DFT results

DFT-PBEsol run on VNbO4 (space group #115) finished: lowest zone-center optical phonon frequency (negative if imaginary) = -153.4 cm-1
RPBE run on niobium phosphide (space group #187) finished: electronic density of states near the Fermi level (within about 0.2 eV) = 0.251 states/eV per atom, ⟨v_F⟩ = 3.174 10⁵ m/s
PBE+D4 run on CuInSSe (space group #160), [11-20] axis strained by +1%, remaining dimensions unchanged (remark: doubtful: the gap is so narrow that the bands may be crossed or inverted) finished: calculated min. direct gap = 0.021 eV; vs observed: unstrained CuInSSe (alloy, I-42d): band gap = 1.2 eV
DFT (LDA) run on Pb2BiTaO6 (space group #123) (remark: doubtful: it includes the strain energy of another functional's geometry) finished: E_form = -1.78 eV per atom
DFT-PBE run on SiSn (space group #160) finished: volume per atom = 27.8 Å3/atom
PET-MAD-S 1.6 (machine-learned potential) run on Cs2AuSbBr6 (space group P4/mmm) finished: elastic modulus C44 = 6.56 GPa
PBE+U run on MgZn5Se3Te3 (space group #156) finished: volume per atom = 26.7 Å3/atom
DFT-PBEsol run on MnPdCo2Ni4 (space group Pmm2) (remark: doubtful) finished: magnetic moment = 0.99 μB per atom
DFT-PBEsol run on In5Sn (space group #155), -1% isotropic strain within the (0001) plane (remark: doubtful) finished: energy difference ΔE with respect to the unstrained lattice = 1.030 meV/atom
SevenNet-0 (machine-learned potential) run on La4InSnSi4 (space group #83) finished: bulk modulus B_0 = 60 GPa
DFT-PBEsol run on WMoMnB2 (space group Cmmm), -1.5% biaxial strain in the (001) plane finished: volume per atom = 10.2 Å3/atom
DFT (LDA) run on Pb3C2Ge (space group P3m1) (remark: doubtful: it includes the strain energy of another functional's geometry) finished: E_form = 1.22 eV per atom